Computed values

crystal	symmetry	system	measured	functional	remark	result
tetragonal CrNi$_4$	I4/m, #87	constrained to the WNi$_4$ lattice	-	TM	-	density of states within about 0.2 eV of the Fermi level 1.399 states/eV per atom
monoclinic Ca$_2$BiSbO$_6$	C2/m, #12	-	-	HSE06	-	volume 14 Å³ per atom
tetragonal Li$_2$ZnBr$_4$ (lithium zinc bromide)	P-42m, #111	-	Li2ZnBr4 (Pnma): volume 24.79 Å³/atom (diffraction)	PBEsol	-	volume 27 Å³ per atom
trigonal Si$_6$GeC$_5$	P31m, #157	+3% shear deformation between [1-100] and [0001]	-	MACE-MPA-0 (machine-learned potential)	-	energy relative to the unstrained cell 2.727 meV/atom; shear stress 2.380 GPa
orthorhombic BaRaSe$_2$	Pmmn, #59	2:2 superlattice	-	r2SCAN	-	volume 38 Å³ per atom
Na2H6PtO6	P-3	-	-	MACE-MPA-0+D3(BJ) (machine-learned potential)	-	formation energy -1.3 eV per atom
Mo2SSe3	C2/m	on the lattice of Zr2SSe3	-	HSE06	-	net magnetic moment 0.5 μB per atom
Sn3Te2I2	C2/m	-	-	r2SCAN	doubtful: it includes the strain energy of another functional's geometry	formation energy -0.4 eV per atom